DFT results

1. Al<sub>4</sub>V<sub>2</sub>Hf (space group I4/mmm, No. 139), lattice fixed to that of HfV<sub>2</sub>Ga<sub>4</sub>: PET-OMAD-S (machine-learned potential) lowest optical phonon at the zone centre (negative if imaginary) 127.8 cm⁻¹
2. TaNbCN (space group P31m, No. 157): DFT-PBEsol lowest optical phonon at the zone centre (negative if imaginary) 135.5 cm⁻¹, resistivity from phonons at 300 K (in the basal plane) 50.99 μΩ cm, resistivity from phonons at 300 K (along c) 60.98 μΩ cm, electron-phonon coupling constant λ 0.674, electrons' mean free path at 300 K 4.325 nm
3. AuNiAg<sub>4</sub> (space group P4/mmm, No. 123): GAM lowest optical phonon at the zone centre (negative if imaginary) 39.19 cm⁻¹
4. Zn<sub>2</sub>MgSrF<sub>8</sub> (space group Cmmm, No. 65), +0.8% biaxial strain parallel to (001): DFT-r2SCAN lowest optical phonon at the zone centre (negative if imaginary) 14.48 cm⁻¹, mean electronic relative permittivity 2.188, long-wavelength refractive index (mean over directions) 1.479
5. CuSi (space group Immm, No. 71): AM05 lowest optical phonon at the zone centre (negative if imaginary) 99.71 cm⁻¹
6. chalcopyrite copper gallium telluride: DFT-r2SCAN lowest optical phonon at the zone centre (negative if imaginary) 59.71 cm⁻¹, mean lattice thermal conductivity at 300 K 12.21 W/(m K), lattice thermal conductivity across the c axis at 300 K 12.06 W/(m K), lattice thermal conductivity along the c axis at 300 K 12.52 W/(m K), mean lattice thermal conductivity at 300 K with a single isotope of each element 12.49 W/(m K); vs expt.: thermal conductivity 5.5 W/(m K) (polycrystal, 97% dense, 300 K, absolute steady-state method), thermal conductivity 8 W/(m K) (polycrystal, 295 K, laser flash with Dulong-Petit heat capacity)
7. Cu<sub>2</sub>ScInO<sub>2</sub>Te<sub>2</sub> (space group P4mm, No. 99), pressure: 5 GPa: DFT-PBEsol lowest optical phonon at the zone centre (negative if imaginary) 57.84 cm⁻¹
8. Hg<sub>2</sub>CdSe<sub>3</sub> (space group P3m1, No. 156): DFT-r2SCAN lowest optical phonon at the zone centre (negative if imaginary) 19.46 cm⁻¹
9. MgCd2Zn2O5 (space group R3m), -2% biaxial strain in the (10-10) plane: SevenNet-0+D3(BJ) (machine-learned potential) lowest optical phonon at the zone centre (negative if imaginary) 33.56 cm⁻¹
10. Pd<sub>2</sub>SrSiSb (space group I4mm, No. 107): DFT-PBEsol lowest optical phonon at the zone centre (negative if imaginary) 43.56 cm⁻¹
11. MoWTaAg (space group Pmmm, No. 47): HSEsol lowest optical phonon at the zone centre (negative if imaginary) 65.00 cm⁻¹
12. ZnAg<sub>3</sub>V<sub>2</sub> (space group P4/mmm, No. 123): PET-OMAD-S (machine-learned potential) (remark: not the ground state) lowest optical phonon at the zone centre (negative if imaginary) 67.64 cm⁻¹
13. PtRhTa (space group Imm2, No. 44): PET-OMAD-S (machine-learned potential) lowest optical phonon at the zone centre (negative if imaginary) 103.3 cm⁻¹
14. SnBaN<sub>2</sub> (space group I-42d, No. 122): PET-OMAD-S (machine-learned potential) lowest optical phonon at the zone centre (negative if imaginary) 97.47 cm⁻¹
15. rhombohedral lanthanum gallate, +2.4% strain applied along the [1-100] axis: DFT-PBEsol lowest optical phonon at the zone centre (negative if imaginary) -26.11 cm⁻¹, mean electronic relative permittivity 5.126, long-wavelength refractive index (mean over directions) 2.264
16. Nb<sub>5</sub>CN<sub>4</sub> (space group P-6m2, No. 187): MACE-MPA-0 (machine-learned potential) lowest optical phonon at the zone centre (negative if imaginary) 80.04 cm⁻¹